Computed values

| Compound | Symmetry | Method | Result | experiment |
|---|---|---|---|---|
| orthorhombic NaGeB₆ | Cmce, No. 64 | HSE06 | calculated direct band gap 3.37 eV | - |
| orthorhombic PdSeS | Pca2₁, No. 29 | HSE06 | calculated direct band gap 1.02 eV | PdSeS (alloy, Pbca): band gap = 0.65 eV |
| CdGe6Te7 | R3m | HSE06 | calculated direct band gap 0.96 eV | - |
| hexagonal GdCuO₂ | P6₃/mmc, No. 194 | HSE06 | calculated direct band gap 4.03 eV; calculated band gap including spin-orbit coupling 3.86 eV | - |
| tetragonal LiReO₄ | I4₁/a, No. 88 | r2SCANh | calculated direct band gap 5.05 eV; ρ 5.57 g/cm³; energy relative to competing phases 72 meV atom⁻¹ | LiReO4 (phase not stated): density = 4.61 g/cm³ |
| orthorhombic Zn₂Be₃Si₅N₁₀ | Pna2₁, No. 33 | HSE06 | calculated direct band gap 6.29 eV; ρ 4.00 g/cm³ | - |
| rhombohedral WSiP₃ | R3m, No. 160 | HSE06 | calculated direct band gap 0.92 eV | - |
| monoclinic PdUS₂ | P2₁/c, No. 14 | HSE06 | calculated direct band gap 1.19 eV | - |
| monoclinic Pt₇AsS₁₃ | P2/m, No. 10 | HSE06 | calculated direct band gap 1.53 eV | - |
| hexagonal Ra₃GaN₃ | P6₃/m, No. 176 | HSE06 | calculated direct band gap 0.59 eV | - |
| rhombohedral LaInS₂ | R-3m, No. 166 | HSE06 | calculated direct band gap 2.57 eV; calculated band gap including spin-orbit coupling 1.98 eV | - |
| LaMnBiO | P4/nmm | HSE06 | calculated direct band gap 1.23 eV; ρ 7.63 g/cm³; energy relative to competing phases -69 meV atom⁻¹ | - |
| 24R-SiC | - | r²SCAN | calculated direct band gap 3.24 eV | SiC (cubic, F-43m): smallest direct gap = 6.0 eV (300 K) |
| rhombohedral SnGeTeSe | R3m, No. 160 | HSE06 | calculated direct band gap 0.62 eV | - |
| monoclinic AgCd₂GaSe₂S₂ | Cm, No. 8 | HSE06 | calculated direct band gap 0.98 eV | - |
| monoclinic CuMoO₄ | Cm, No. 8 | HSE06 | calculated direct band gap 3.30 eV | - |